Task: estimate the r²SCAN result for YMg3Ni (P2_1/m).
Answer: Drude plasma frequency 3.39 eV, Fermi velocity v_F (rms) 4.77 ×10⁵ m/s, ρλ 21.9 ×10⁻¹⁶ Ω m², minimum plasma frequency 2.88 eV, maximum plasma frequency 3.97 eV and ρ × λ (best axis) 16.8 ×10⁻¹⁶ Ω m²

Task: estimate the r²SCAN result for FrPN2 (C2/c).
Answer: enthalpy of formation -0.6 eV/atom

As measured, TiS2 (P-3m1) has a formation enthalpy of -407 kJ/mol (powder, thermochemical tables of Kubaschewski et al.).
Q: What does r²SCAN give for TiS2 (I4/m)?
A: The enthalpy of formation is -1.4 eV/atom.

Task: estimate the r²SCAN result for Y3Cu8Al3 (Immm).
Answer: average volume per atom 16 Å³ per atom

Task: estimate the r²SCAN result for Y3Pd3Al2 (P6_3/mcm).
Answer: DOS at E_F 0.58 per eV per atom

Task: estimate the r²SCAN result for Mg5AgIn2 (Imm2).
Answer: imaginary part of the dielectric constant due to interband transitions at 0.5 eV 121, imaginary part of the dielectric constant due to interband transitions at 0.75 eV 91, imaginary part of the dielectric constant due to interband transitions at 1 eV 73, imaginary part of the dielectric constant due to interband transitions at 1.25 eV 53, imaginary part of the dielectric constant due to interband transitions at 1.5 eV 38 and imaginary part of the dielectric constant due to interband transitions at 2 eV 17

Q: What does r2SCAN+U give for Be2FeF6 (C2/c)?
A: The magnetic moment is 0.4 μB per atom.

Q: What does r²SCAN give for CrZnAl2 (I-4m2)?
A: The real part of the dielectric function at 633 nm is 6.3 and the imaginary dielectric function ε_2(633 nm) is 21.